Computed values

Within r2SCAN, the (112̄) La₂LuScO₆ surface (space group C2/m, monoclinic) is found to have an ionization energy of 5.72 eV.
the (100) cobalt antimony sulfide surface (space group P2₁/c, monoclinic) (spin-restricted) was studied in r2SCAN+rVV10, where its ionization energy equals 4.93 eV.
the (0001) Cd₃Zn₂Cl₁₀ surface (space group R3̄m, rhombohedral) was studied in r2SCAN+rVV10, where its ionization energy equals 8.36 eV.
Within r2SCAN+rVV10, the (101) surface of Li3BN2 (space group P42/mnm) is found to have an ionization energy of 3.82 eV.
the (0001) LiAs₄O₆I surface (space group P6/mmm, hexagonal) was studied in r2SCAN+rVV10, where its ionization energy equals 6.08 eV.
The (001) surface of ZnAl2S4 (space group P21/m) was studied in r2SCAN+rVV10, where its ionization energy equals 6.96 eV.
the (0001) Na₂BaTe₂ surface (space group P3̄m1, trigonal) was studied in r2SCAN+rVV10, where its ionization energy equals 4.03 eV.
the (112) tetragonal cesium azide surface (space group I4/mcm, tetragonal) was studied in r2SCAN+rVV10, where its ionization energy equals 4.61 eV.
Within r2SCAN+rVV10, the (010) surface of CsSiN2H (space group Cmce) is found to have an ionization energy of 1.70 eV.
The (10-2) surface of YGeBr2Cl3 (space group P21/m) was studied in r2SCAN+D4, where its ionization energy equals 6.91 eV.
Within r2SCAN+rVV10, the (10-14) surface of BaCeAs2 (space group R-3m) is found to have an ionization energy of 3.91 eV.
Experimentally, WS2 (R3m) has an ionisation energy of 5.74 eV (film, 1 layer). Within r2SCAN+rVV10, the (0001) 2H-tungsten disulfide surface is found to have an ionization energy of 5.53 eV.
Within r2SCAN+rVV10, the (001) Th₅O₈Te₂ surface (space group I4/mmm, tetragonal) is found to have an ionization energy of 6.01 eV.
The (001) surface of TiNF (space group Pmmn) was studied in r2SCAN+D4, where its ionization energy equals 6.57 eV.
Within r2SCAN+rVV10, the (001) surface of W2Se3S (space group P21/m) is found to have an ionization energy of 5.02 eV.
Within r2SCAN, the (101) Na₂MgF₄ surface (space group I4/mmm, tetragonal) is found to have an ionization energy of 7.66 eV.
Within r2SCAN+rVV10, the (001) Ge₃O₅F₂ surface (space group Immm, orthorhombic) is found to have an ionization energy of 9.75 eV.
As measured, Rb3Sb (phase not stated) has an ionisation energy of 2.2 eV (film, photoelectric threshold energy, photoemission threshold). the (111) cubic rubidium antimonide surface was studied in r2SCAN+rVV10, where its ionization energy equals 2.00 eV.
Experiment gives SnO2 (P42/mnm) an ionisation energy of 8.6 eV. the (110) rutile tin dioxide surface (space group P4₂/mnm, tetragonal) was studied in r2SCAN+rVV10, where its ionization energy equals 7.69 eV.
the (110) BaGa₂SiTe₆ surface (space group C2/c, monoclinic) was studied in r2SCAN+rVV10, where its ionization energy equals 5.49 eV.
the (010) RbTl₂F₃ surface (space group C2/c, monoclinic) was studied in r2SCAN+rVV10, where its ionization energy equals 5.64 eV.
The (100) surface of Co(CN)3 (space group Fm-3m) (no spin) was studied in r2SCAN+rVV10, where its ionization energy equals 9.25 eV.
the (0001) hafnium disulfide surface (space group P6₃/mmc, hexagonal) was studied in r2SCAN+rVV10, where its ionization energy equals 6.94 eV.
Within optB86b-vdW, the (010) PbOF surface (space group P2/c, monoclinic) is found to have an ionization energy of 7.46 eV.
Within r2SCAN+rVV10, the (112) cadmium chromate surface (space group Cmcm, orthorhombic) (spin-restricted) is found to have an ionization energy of 7.69 eV.
Within r2SCAN+rVV10, the (011̄2) barium zincate surface (space group P3₁21, trigonal) is found to have an ionization energy of 4.52 eV.
Within r2SCAN+rVV10, the (0001) magnesium bromide chloride surface (space group P3̄m1, trigonal) is found to have an ionization energy of 7.69 eV.
the (0001) γ-indium(III) sulfide surface was studied in r2SCAN+rVV10, where its ionization energy equals 7.13 eV.
the (100) TaMoS₄ surface (space group Pmma, orthorhombic) was studied in r2SCAN, where its ionization energy equals 6.24 eV.
Within r2SCAN, the (010) ZnBe₂O₃ surface (space group Cmc2₁, orthorhombic) is found to have an ionization energy of 6.75 eV.
the (0001) ZrSnW₂S₆ surface (space group P6₃/m, hexagonal) was studied in r2SCAN, where its ionization energy equals 3.71 eV.
Within r2SCAN+rVV10, the (001) cadmium iodide surface (space group P4₂/nmc, tetragonal) is found to have an ionization energy of 6.51 eV.